Calculated properties

MoSTe (F-43m)
functional: DFT-PBEsol
volume: 21.7 Å³ per atom

Li7VO6 (R3)
functional: PET-OMat-S (machine-learned potential)
bulk modulus: 94 GPa

B2 ZnAu
functional: DFT-r2SCAN
density of states within about 0.2 eV of the Fermi level: 0.224 states/eV per atom
mean Fermi velocity: 15.51 10⁵ m/s
shear modulus (Hill average): 22.84 GPa
Young's modulus (Hill average): 64.89 GPa
elastic constant C11: 143.8 GPa
elastic constant C12: 132.4 GPa
experimental value: C11 141.8 GPa (single crystal, ultrasonic pulse echo), C12 133.9 GPa (single crystal, experiment)

HfGeSi2O8 (C2/m)
functional: SevenNet-0 (machine-learned potential)
formation energy: -2.51 eV per atom

Dy2IrNi (Fm-3m), +1% uniaxial strain along [001]
functional: DFT-r2SCAN
net magnetic moment: 2.39 μB per atom

ordered Cd0.75Hg0.25S (P3m1)
functional: Stillinger-Weber (force field)
lowest optical phonon at the zone centre (negative if imaginary): 51.30 cm⁻¹

MnCoPdNi (Pmmm)
functional: DFT-r2SCAN
net magnetic moment: 1.65 μB per atom

SnHf3O8 (tin hafnium oxide) (P3m1), +0.5% (0001) biaxial strain
functional: DFT (LDA)
lattice constant a: 6.302 Å
lattice constant c: 10.16 Å
density: 3.717 g/cm³
mean distance to the nearest neighbour: 1.919 Å
shortest distance from Sn to its first shell of neighbours: 1.920 Å
longest distance from Sn to its first shell of neighbours: 1.922 Å

lithium aluminum bromide (LiAlBr4), 2D form
functional: DFT-PBE
ionization potential: 6.82 eV

SnSSe, 2D form
functional: DFT-PBE
ionization potential: 6.12 eV

CsAlSe2 (cesium aluminum selenide) (Fd-3m)
functional: DFT-PBEsol
theoretical band gap: 0.56 eV

BaSrCu2O4 (barium strontium copper oxide) (Amm2)
functional: MACE-MPA-0 (machine-learned potential)
lowest optical phonon at the zone centre (negative if imaginary): 61.68 cm⁻¹

Ba3HfTi2O9 (barium hafnium titanium oxide) (Pmm2), +2.4% (100) biaxial strain
functional: DFT-PBE
lattice constant a: 4.027 Å
lattice constant b: 12.42 Å
lattice constant c: 4.283 Å
density: 6.434 g/cm³
mean distance to the nearest neighbour: 2.132 Å
shortest distance from Ba to its first shell of neighbours: 2.820 Å

ordered Hg0.5Zn0.5S (P3m1)
functional: DFT-PBEsol
theoretical smallest direct gap: 0.386 eV

W3Ge2Si4 (Fmm2)
functional: MACE-MPA-0 (machine-learned potential)
lowest optical phonon at the zone centre (negative if imaginary): 111.6 cm⁻¹

ordered In0.5Ga0.5P (P3m1), +0.8% (0001) biaxial strain
functional: PBE+D3
volume: 23.6 Å³ per atom

InAlBN3 (P3m1)
functional: r²SCAN+rVV10
formation energy: -0.54 eV per atom

InSbSe3 (R3m), +1.5% biaxial strain in the (0001) plane
functional: r²SCAN+D3(BJ)
volume: 26.6 Å³ per atom

intermetallic TiTa (Pm-3m)
functional: PW91
remark: doubtful: it includes the strain energy of another functional's geometry
energy relative to the P-6m2 structure: -31.46 meV/atom

ordered GeS0.5Se0.5 (Pmn21), +2.4% (010) biaxial strain
functional: rev-vdW-DF2
volume: 23.1 Å³ per atom

HgSn3 (P63/mmc)
functional: RPBE
theoretical band gap: 0.00 eV

In2GaSb3 (indium gallium antimonide) (P3m1), +2% (0001) biaxial strain
functional: DFT (LDA)
remark: doubtful
density of states within about 0.2 eV of the Fermi level: 0.041 states/eV per atom

carbon (C), 2D form, uniaxial Δa/a0 = -1.5%, with a the shortest lattice vector
functional: DFT-PBE
remark: without LO-TO splitting
highest zone-center phonon frequency: 1613 cm⁻¹

Cu5Zn (P-3m1), +1.2% biaxial strain in the (11-20) plane
functional: MACE-MPA-0 (machine-learned potential)
volume: 12.6 Å³ per atom